First-principles data

BaSrZr2O6 (barium strontium zirconium oxide) (space group Fm-3m) / HSE06@PBE / calculated band gap E_g: 5.20 eV
NaLaHf2O6 (sodium lanthanum hafnium oxide) (space group P4/mmm) / PBE0@PBE / calculated band gap E_g: 6.03 eV
wurtzite GaP (space group P63mc) / GW (G0W0@PBE) / calculated band gap E_g: 2.15 eV; vs expt.: GaP (wurtzite, P63mc): band gap 2.13 eV (nanostructure, 4 K)
rock-salt VC (space group Fm-3m), under biaxial strain of +2% in the (001) plane, other dimensions fixed / DFT (PBEsol) / calculated band gap E_g: 0.00 eV; vs expt.: unstrained VC (NaCl type, Fm-3m): band gap 0 eV (a metal, no gap)
ScGaN2 (space group Imma) / DFT (PBEsol) (remark: doubtful: the gap is so narrow that the bands may be crossed or inverted) / calculated band gap E_g: 0.06 eV
defect chalcopyrite HgGa2Se4 (space group I-4), -3% biaxial strain in the (110) plane / GLLB-SC / calculated band gap E_g: 1.65 eV; vs expt.: unstrained HgGa2Se4 (defect chalcopyrite, I-4): band gap 1.95 eV (298 K)
Fe3Pt2Ni3 (space group Pmmm), +1% biaxial strain in the (010) plane / r2SCAN meta-GGA / calculated band gap E_g: 0.00 eV
wurtzite AlSb, -0.5% biaxial strain parallel to (11-20) / WC / calculated band gap E_g: 0.97 eV; vs expt.: unstrained AlSb (sphalerite, F-43m): band gap 1.6 eV (298 K)
ZnSiN2 (space group P3m1), external pressure of 10 GPa / HSE06+D3(BJ) / calculated band gap E_g: 2.19 eV
ScGaB2N4 (space group P-42m), +1.6% uniaxial strain along [110], other dimensions held / GW (G0W0@PBE) / calculated band gap E_g: 3.41 eV
Sr2Hg2CTe (space group P-6), at 1 GPa / PBE+D4 / calculated band gap E_g: 0.00 eV
stishovite (SiO2), +2.25% shear, axes [110] and [001] / GW (G0W0@PBE) / calculated band gap E_g: 7.84 eV; vs expt.: unstrained SiO2 (P42/mnm): optical gap 8.75 eV (single crystal, 290 K, optical absorption threshold)
ordered HgS0.5Se0.5 (space group Cm), -1.2% biaxial strain parallel to (001) / HSE03 / calculated band gap E_g: 0.00 eV
InGaSSe (space group P-6m2), external pressure of 6 GPa / r²SCAN0 / calculated band gap E_g: 2.31 eV
PbSnSe2 (space group P4mm) / GLLB-SC / calculated band gap E_g: 0.60 eV
FeCoB (iron cobalt boride) (space group Pbcm) / LAK / calculated band gap E_g: 0.00 eV
Ce (space group P6_3/mmc) / r2SCAN meta-GGA / calculated band gap E_g: 0.00 eV; vs expt.: Ce (γ, cubic): band gap 0 eV (metallic, no gap)
chalcopyrite MgSiP2 / r2SCAN meta-GGA / calculated band gap E_g: 1.55 eV; vs expt.: band gap 2.03 eV (chalcopyrite)
AlB5N6 (space group P-62m) / DFT-LDA / calculated band gap E_g: 3.20 eV
Al5In3P2As2Sb4 (space group Cm), +1.6% biaxial strain parallel to (010) / DFT (PBEsol) / calculated band gap E_g: 0.29 eV
YAlO3 (yttrium aluminum oxide) (space group C2/m) / WC / calculated band gap E_g: 3.91 eV
Al4Br7 (aluminum bromide) (space group R-3m) / HSE06@PBE / calculated band gap E_g: 3.10 eV
trigonal Te (space group P3_221) / DFT-LDA (remark: doubtful: so small a gap may close between the k-points) / calculated band gap E_g: 0.03 eV; vs expt.: band gap 0.34 eV (crystalline Te)
Ge4S2SeTe (space group Pm), under biaxial strain of +2% in the (001) plane, other dimensions fixed / HSE06@PBE / calculated band gap E_g: 1.25 eV
Sc2AlGaO6 (scandium aluminum gallium oxide) (space group R3), under biaxial strain of +2.4% in the (0001) plane, other dimensions fixed / HSE06 hybrid DFT / calculated band gap E_g: 5.90 eV
ordered Ge0.4Si0.6O2 (space group C2), +0.5% biaxial strain parallel to (001) / DFT (PBE) / calculated band gap E_g: 4.39 eV
Si2P2O (space group Cmc21) / DFT (PBE) / calculated band gap E_g: 1.34 eV
Ga2Al2N3Sb (space group Pm) / HSE06 hybrid DFT / calculated band gap E_g: 0.00 eV
ZrSi4CGe4 (space group R3m), external pressure of 3 GPa / rSCAN / calculated band gap E_g: 0.00 eV
GeSi2N4 (space group P2_1/m), under biaxial strain of +1% in the (100) plane, other dimensions fixed / PBE0@PBE / calculated band gap E_g: 5.46 eV
ordered Sn0.25Si0.25Ge0.5 (space group P3m1), ε_[11-20] = +3%, uniaxial / LDA+SOC / calculated band gap E_g: 0.00 eV
SnMoTe4 (space group P2/m) / DFT (PBEsol) / calculated band gap E_g: 0.00 eV